HSE run on Ca1 F1 La1 O3 (space group No. 8) finished: scattering efficiency of the strongest Raman line above 50 cm⁻¹ in HSE06 = 62.3 10⁻⁹ per cm and steradian, scattering efficiency of all the Raman lines above 50 cm⁻¹, longitudinal ones aside, in HSE06 = 222.8 10⁻⁹ per cm and steradian, share of the strongest Raman line in the spectrum's area, in HSE06 = 28 %, highest vibration at Γ, without the longitudinal shift, in HSE06 = 952 cm⁻¹
r²SCAN, Reuss's bound at 300 K run on Cu3 Ge3 Nd2 Zn3 (space group No. 189) finished: Reuss bulk modulus at 300 K by r2SCAN = 86.6 GPa
HSE run on K2Ba3Ta2W2O15 (space group P-3m1) finished: calculated band gap = 4.65 eV
r²SCAN run on B3 Ir1 Re6 (space group No. 186) finished: shear modulus = 141 GPa, Young's modulus = 377 GPa
r²SCAN run on Mg1 Mo4 O14 Sr1 (space group No. 2) finished: calculated least direct gap = 3.66 eV
HSE06 with spin-orbit coupling run on Bi1 Mg1 O3 (space group No. 146) finished: calculated band gap = 1.98 eV
r²SCAN run on TiW (space group Cmmm), (110) surface finished: work function = 4.28 eV
r²SCAN run on Al6 Cu3 Y2 Zn8 (space group No. 166) finished: net magnetic moment = 0.00 μB per atom
r²SCAN run on divanadium pentoxide (space group No. 43) finished: volume = 18.2 Å³ per atom [lab value: V2O5 (Pmmn): volume 12.80 Å³/atom (292 K, diffraction)]
r²SCAN+U run on Mg2MnF6 (space group P-31m) (remark: the magnetic order is undecided) finished: net magnetic moment = 0.00 μB per atom
r²SCAN run on ZnBeP2ON4 (space group Cmc21), (001) surface (remark: may be polar) finished: surface energy = 1.82 J/m²
r²SCAN run on Co1 Cu1 Hf2 Sn2 (space group No. 115), temperature: 300 finished: lattice thermal conductivity along c at 300 K by the Boltzmann equation in r2SCAN = 11.74 W/(m K)
DFT-LDA run on Au3 Rb3 Zn4 (space group No. 164) finished: net magnetic moment = 0.00 μB per atom
r²SCAN+rVV10 run on BiTaO4 (space group P-1) finished: formation energy = -2.47 eV per atom
r²SCAN+U run on K1 Mo2 Na1 O4 (space group No. 166) finished: calculated least direct gap = 3.64 eV
r²SCAN run on Ba2 Cs1 F1 Ge1 O4(112) surface (space group No. 140) finished: surface energy = 0.60 J/m²
r²SCAN+rVV10 run on Ag2 Hg1 (space group No. 71) finished: spin polarisation of the current, negative for the minority spin = 0.00 %, root-mean-square Fermi velocity = 14.14 10⁵ m/s, lowest plasma frequency of any direction = 8.60 eV, resistivity times mean free path = 9.0 10⁻¹⁶ Ω m², resistivity times mean free path, along the best axis = 8.4 10⁻¹⁶ Ω m², resistivity times mean free path, along the worst axis = 9.6 10⁻¹⁶ Ω m²
r²SCAN run on Al9 Lu2 Rh3 (space group No. 63) finished: density = 6.62 g/cm³, energy above competing phases = -86 meV/atom, cohesive energy = 4.96 eV/atom, states at Fermi level = 0.31 per eV per atom
r²SCANh run on Mo1 Nb1 O4 (space group No. 109) finished: largest atomic moment = 1.54 μB, magnetisation = 0.00 T, lead of parallel spins over the best other order = -26 meV per magnetic atom
r²SCAN+rVV10 run on HgCdGeS4 (space group I-4) finished: calculated band gap = 1.78 eV
r²SCAN run on NaLiSb2Se4 (space group R-3m) finished: net magnetic moment = 0.00 μB per atom
r²SCAN run on RuTa2O6 (space group P42/mnm) finished: bulk modulus = 237 GPa
r²SCAN run on NiSi3P4 (space group Cm) finished: net magnetic moment = 0.00 μB per atom
HSEsol run on Al2 Os1 (space group No. 70) finished: net magnetic moment = 0.00 μB per atom